Simulation summary

[PET-MAD-S 1.6+D3(BJ) (machine-learned potential)] 2H-carborundum (space group P6_3mc), at a pressure of 3 GPa: atomic volume = 10.1 Å³/atom [expt.: SiC (P63mc) at ambient pressure: volume 10.34 Å³/atom (diffraction)]
[PBEsol] K2MgF4 (space group I4/mmm) (remark: without LO-TO splitting): top zone-centre optical mode = 485 cm⁻¹
[r2SCAN] rock-salt SrO (space group Fm-3m): atomic volume = 17.3 Å³/atom [expt.: volume 17.01 Å³/atom (diffraction)]
[PBEsol] zinc-blende GaP (space group F-43m): ρ = 4.156 g/cm3, ⟨dNN⟩ = 2.355 Å, length of lattice vector a = 5.439 Å, average Ga-site bond length (4 nearest neighbors) = 2.355 Å [expt.: density 4.13 g/cm³ (theoretical density), a = 5.445 Å (sphalerite)]
[PBEsol] TiAl3-type NbGa3, +1.5% (001) biaxial strain: ab-plane electron-phonon resistivity at 300 K = 25.47 μΩ·cm, phonon-limited resistivity along the c axis at 300 K = 26.77 μΩ·cm, electron-phonon coupling parameter = 0.120, electron mean free path at 300 K = 23.05 nm
[PBE] CoCuAl2 (space group Fm-3m), in the RhCuAl2 lattice: total magnetic moment per atom = 0.10 Bohr magnetons per atom
[PBEsol] Na4IBr3 (space group Pm-3m): ρ = 3.398 g/cm3, ⟨dNN⟩ = 3.037 Å, length of lattice vector a = 6.074 Å, average distance between I and its 6 nearest neighbours = 3.037 Å, average distance between Br and its 6 nearest neighbours = 3.037 Å
[PBE] rock salt strontium monosulfide (space group Fm-3m), at a pressure of 1 GPa: atomic volume = 27.7 Å³/atom [expt.: SrS (Fm-3m) at ambient pressure: volume 27.14 Å³/atom (diffraction)]
[LDA] CaScGeH (space group P-6m2): lowest Γ-point phonon frequency excluding acoustic modes (imaginary reported as negative) = 90.05 cm⁻¹
[PBEsol] Ti4Al2CN (space group P-3m1): density of states N(E) averaged over approximately EF ± 0.2 eV = 0.449 states/eV per atom
[PBEsol] CdTe (cadmium(II) telluride), under uniaxial strain of +1.6% in the [110] direction: calculated energy band gap = 0.59 eV [expt.: unstrained CdTe (F-43m): band gap 1.56 eV (bulk)]
[r2SCAN] hcp yttrium (space group P6_3/mmc), +0.5% (0001) biaxial strain: atomic volume = 33.8 Å³/atom [expt.: unstrained Y (P63/mmc): volume 33.18 Å³/atom (diffraction)]
[PBEsol] TaNbMo2 (space group Fm-3m): formation energy from the elements = -0.16 eV/atom
[r2SCAN] rock salt sodium bromide (space group Fm-3m), under uniaxial strain of +2% in the [001] direction, other dimensions fixed: ⟨dNN⟩ = 2.966 Å, minimum first-shell distance around Na = 2.966 Å, maximum first-shell bond length around sodium = 3.025 Å
[PBEsol] TiNbAlC (space group P-6m2): density of states N(E) averaged over approximately EF ± 0.2 eV = 0.348 states/eV per atom, Hill-averaged shear modulus GH = 120.6 GPa, aggregate Young's modulus Y (VRH) = 292.4 GPa, C11 = 332.1 GPa, C12 = 94.28 GPa, C13 = 95.60 GPa
[r2SCAN] NaLiS (space group F-43m) (remark: doubtful: it includes the strain energy of another functional's geometry): enthalpy of mixing ΔH_mix from the Fm-3m end members Li2S and Na2S = 67.56 meV atom⁻¹
[PBEsol] L12 YPt3 (space group Pm-3m): density of states N(E) averaged over approximately EF ± 0.2 eV = 0.686 states/eV per atom, mean carrier speed at the Fermi energy = 4.140 10⁵ m/s, Hill-averaged shear modulus GH = 86.69 GPa, aggregate Young's modulus Y (VRH) = 226.9 GPa, C11 = 282.1 GPa, C12 = 155.3 GPa
[r2SCAN] Ba2MgWSe6 (space group Fm-3m): ρ = 5.940 g/cm3, ⟨dNN⟩ = 2.736 Å, length of lattice vector a = 10.23 Å, average Se-site bond length (2 nearest neighbors) = 2.557 Å
[r2SCAN] MoSiC2 (space group P-4m2): length of lattice vector a = 3.130 Å, unit cell dimension c = 4.793 Å, ρ = 5.236 g/cm3, ⟨dNN⟩ = 1.940 Å
[PET-OMAD-S (machine-learned potential)] CoOsAl2 (space group P4/mmm): transverse wave speed cT in a polycrystalline solid = 3.432 km/s, θD^el = 489.8 K
[PET-OMAD-S (machine-learned potential)] PbFCl-type BaFBr: atomic volume = 24.6 Å³/atom [expt.: volume 25.20 Å³/atom (diffraction)]
[PET-OMAD-S (machine-learned potential)] TaSi2C3 (space group I-4m2): atomic volume = 11.6 Å³/atom
[optB86b-vdW] WAlN2 (space group P3m1): density of states N(E) averaged over approximately EF ± 0.2 eV = 0.680 states/eV per atom, mean carrier speed at the Fermi energy = 2.400 10⁵ m/s
[PBEsol] InN (indium mononitride), biaxially strained by +2.4% in the (0001) plane, cell otherwise fixed (remark: doubtful: the gap is so narrow that the bands may be crossed or inverted): calculated energy band gap = 0.02 eV [expt.: unstrained InN (P63mc): band gap 0.67 eV (direct)]